DFT results

[r²SCAN] Mg2NbPd3 in No. 123: unit-cell parameter a = 2.940 angstrom, length of lattice vector c = 10.94 angstrom, density ρ = 8.093 g/cm³, nearest-neighbor distance averaged over all atoms = 2.749 angstrom, mean interatomic distance between palladium and its 12 nearest neighbouring atoms = 2.824 angstrom
[AM05] MgY3C in No. 221, under uniaxial strain of +1% in the [110] direction: density of states within about 0.2 eV of the Fermi energy = 1.382 states/eV per atom, strain energy = 0.590 meV per atom, uniaxial tensile stress (negative in compression) = 0.895 GPa
[r²SCAN] Ba2AgAuAsP in Cm: density of states within about 0.4 eV of the Fermi energy = 0.084 states/eV per atom, ΔH_mix relative to Ba2Ag2AsP (P-6m2) and Ba2Au2AsP (P-6m2) = 3.833 meV per atom
[GGA-PBEsol] Rh2LiSi2 in No. 127, at the lattice parameters of Rh2PdSi2 (remark: doubtful): phonon contribution to the basal-plane electrical resistivity at 300 K = 26.48 micro-ohm cm, c-axis electron-phonon resistivity at 300 K = 25.85 micro-ohm cm, λe-ph = 0.336
[r²SCAN] AuCu6Si in No. 187: ΔHf = -0.03 eV per atom
[HSE06] MgGeN2 in No. 122: computed Eg (direct) = 3.980 eV [expt.: MgGeN2 (Pna21): band gap = 4.28 eV (film, optical transmittance)]
[PET-OMat-S (machine-learned potential)] Lu2HfN3 in No. 164 (remark: without LO-TO splitting): highest Γ-point phonon frequency = 529 1/cm
[LDA] Pb2Fe2OS2F2 in No. 139: net magnetization = 0.80 μB/atom
[PET-OMat-S (machine-learned potential)] MgHfP2 in R-3m: highest Gamma-point phonon wavenumber of the calculated cell = 330.4 1/cm
[r2SCAN+D3(BJ)] In3GaSe3S in No. 8, +1.5% axial strain along [001] at fixed cross-section (remark: without LO-TO splitting): highest Γ-point phonon frequency = 284 1/cm
[BLYP] Sc2HfIr2 in No. 164, under uniaxial strain of +1.5% in the [11-20] direction: cell volume per atom = 20.6 Å^3/atom
[HSEsol] Y2OH4 in No. 166: Debye temperature (elastic) = 588.9 K
[PET-OMat-S (machine-learned potential)] ScPtAg in No. 107: cell volume per atom = 18.1 Å^3/atom
[HSE06] NaCd2InSe3S in Cm, on the lattice of NaCd2GaSe3S: computed Eg (direct) = 2.103 eV
[PET-OMat-S (machine-learned potential)] zinc-blende ZnS, under uniaxial strain of -2% in the [001] direction: strain energy = 1.315 meV per atom, uniaxial tensile stress (negative in compression) = -1.075 GPa
[PET-OMat-S (machine-learned potential)] CoPdCu2In in P3m1 (remark: not the ground state; without LO-TO splitting): highest Γ-point phonon frequency = 248 1/cm